HSE06 predicts that W2TaMo3 [No. 99] has a calculated Eg of 0.00 eV.

PET-MAD-S 1.6+D3(BJ) (machine-learned potential) predicts that Bi2STeF2 [No. 156] has a polycrystalline shear modulus in the Voigt-Reuss-Hill approximation of 11.83 GPa, a Young's modulus (Voigt–Reuss–Hill average) of 32.06 GPa, an elastic stiffness constant C11 of 91.62 GPa, an elastic stiffness constant C12 of 37.11 GPa, an elastic stiffness constant C13 of 23.54 GPa and an elastic stiffness constant C33 of 32.37 GPa.

LDA gives TiTe2 [No. 166] a calculated Eg of 0.00 eV. In experiments on TiTe2 (P-3m1), the band gap is 0 eV (metallic, no gap).

AFQMC predicts that SeO2 [No. 40] has a cohesive energy of 3.399 eV/atom.

r2SCAN gives MgZn3O4 [P-4m2] (remark: without LO-TO splitting) a maximum zone-center phonon frequency (no LO-TO splitting) of 615 cm⁻¹.

TASK gives KRhS2 [No. 166] a calculated Eg of 1.51 eV.

r2SCAN gives TiMoCN [No. 164] an E_f of -0.81 eV/atom.

r2SCAN predicts that GaAl2Sb3 [Pmn21] has a calculated Eg of 1.26 eV.

HSE06 gives CsRb2Bi [No. 225] a calculated Eg of 0.75 eV.

r2SCAN+D3(BJ)-ATM predicts that Cs2ZnCl4 [I4/mmm] has a V/N of 30.5 Å3/atom.

WC predicts that ordered SnPbS1.5Se0.5 [No. 8] (remark: doubtful: it includes the strain energy of another functional's geometry) has an E_f of -0.50 eV/atom.

GFN1-xTB (tight binding) predicts that B3GaP4 [P3m1] has a V/N of 14.5 Å3/atom.

LDA predicts that PdNiP [No. 189] has a D(E) averaged from about 0.2 eV below to about 0.2 eV above EF of 0.655 states/eV per atom.

MACE-MPA-0 (machine-learned potential) predicts that LaNi2SbC [No. 63] has a compression modulus of 97 GPa.

r2SCAN gives SnPbSi2O8 [No. 35] a lowest optical phonon frequency at Γ (imaginary shown as negative) of 108.0 cm⁻¹.

HSE06+D3 predicts that HP1-SiS2 [P21/c] (+1.6% uniaxial strain along [010]) (remark: without LO-TO splitting) has a maximum zone-center phonon frequency (no LO-TO splitting) of 616 cm⁻¹. As measured, unstrained SiS2 (bulk chain structure of edge-sharing tetrahedra, Ibam) has a highest zone-centre phonon of 630 cm⁻¹ (Raman).

HSE06 gives CsMg4PAs2 [P4/mmm] (at 3 GPa) (remark: without LO-TO splitting) a maximum zone-center phonon frequency (no LO-TO splitting) of 340 cm⁻¹.

PET-OMAD-S (machine-learned potential) predicts that Pt [No. 225] (+1% equibiaxial strain in (110)) has an E_strained − E_unstrained of 2.365 meV atom⁻¹ and a mean in-plane normal stress in the tension-positive convention of 2.653 GPa.

PET-OMat-S (machine-learned potential) predicts that ordered Sc2P0.5As0.5Bi [No. 10] has a lowest optical phonon frequency at Γ (imaginary shown as negative) of 66.54 cm⁻¹.

SevenNet-l3i5 (machine-learned potential) predicts that Ru2RhAl3 [Cmmm] (remark: without LO-TO splitting) has a maximum zone-center phonon frequency (no LO-TO splitting) of 331 cm⁻¹.

r2SCAN predicts that ReNi2 [No. 63] has a D_calc of 14.29 g/cm3, an average nearest-neighbor distance of 2.502 Å, a cell length a of 7.583 Å, a length of lattice vector b of 4.425 Å, a lattice parameter c of 4.205 Å and a ⟨dNN⟩ (Re site, 12-fold coordination) of 2.559 Å.

SevenNet-0 (machine-learned potential) predicts that ordered Ge1.5Si1.5C [No. 25] (at 6 GPa) (remark: doubtful: it relaxed to a cell whose proportions differ from the given one's by over 8%; without LO-TO splitting) has a maximum zone-center phonon frequency (no LO-TO splitting) of 749 cm⁻¹.

r2SCAN+rVV10 predicts that Ti3W2Si2C7 [R3m] has a calculated Eg of 0.00 eV.

SevenNet-l3i5 (machine-learned potential) gives Ta2NbMoC3 [No. 160] a compression modulus of 257 GPa.